| crystal | space group | case | functional | remark | mean atomic volume [Å³ per atom] | measured |
|---|---|---|---|---|---|---|
| Ga₂Te₂BrI | Cm | - | optPBE-vdW | - | 36.0 | - |
| Au₂RbCsO₄ | Amm2 | - | MACE-MPA-0 (machine-learned potential) | - | 24.1 | - |
| bismuth niobate | Cmc2₁ | - | DFT-LDA | - | 13.2 | BiNbO4 (P-1): volume = 13.55 Å³/atom (diffraction) |
| MgAl2SeS3 | Cm | - | r2SCAN meta-GGA | - | 22.7 | - |
| Zr₆Mo₂TiN₃ | C2/m | - | r2SCAN+D3(BJ)-ATM | - | 16.6 | - |
| Sc₃CaN | Pm-3m | - | r2SCAN meta-GGA | - | 20.5 | - |
| Ga3P2Bi | P3m1 | - | PET-OMAD-S (machine-learned potential) | - | 23.4 | - |
| Pd₂Rb₃KH₄ | Amm2 | - | r2SCAN meta-GGA | - | 23.0 | - |
| ordered Sc₀.₅Al₀.₅N | Pmmn | +1.5% uniaxial strain parallel to [100] | AM05 | - | 9.9 | - |
| silicon tetrafluoride | I-43m | at 6 GPa | PET-OMat-S+D3(BJ) (machine-learned potential) | - | 12.2 | SiF4 (I-43m) at ambient pressure: volume = 15.83 Å³/atom (diffraction) |
| AlLuY₂O₆ | R-3 | +2% (10-10) biaxial strain | SevenNet-l3i5+D3(BJ) (machine-learned potential) | - | 12.4 | - |
| BiMgSe₂Br | C2/m | - | r2SCAN meta-GGA | - | 26.8 | - |
| AlCo₃Mn₂ | Cmmm | +1.5% (100) biaxial strain | r2SCAN+rVV10 | - | 11.5 | - |
| SrLaPd2 | P4/mmm | - | GAM | - | 27.5 | - |
| GeH3Cl | Cmc21 | at 6 GPa | DFT-LDA | - | 11.2 | - |
| InCu₂PdCo | P3m1 | - | mBEEF | not the ground state | 15.3 | - |
| InNa₂I₃ | Immm | - | r2SCAN meta-GGA | - | 37.1 | - |
| GaPSiSe | P3m1 | - | r2SCAN+D3(BJ) | - | 22.3 | - |
| Na₂RbTeH | P4/mmm | - | HSE06 hybrid DFT | - | 27.0 | - |
| ZrV5C6 | P4/mmm | - | PET-MAD-S 1.6 (machine-learned potential) | - | 9.8 | - |
| L10 MnPd | P4/mmm | - | r2SCAN meta-GGA | - | 14.9 | volume = 14.84 Å³/atom (diffraction) |
| HgKNaTe | F-43m | - | AM05 | - | 30.5 | - |
| SnHfSiGeO7 | P1 | - | r2SCAN meta-GGA | - | 13.1 | - |
| Ga₂IrRuY | I-4m2 | - | BLYP | - | 19.2 | - |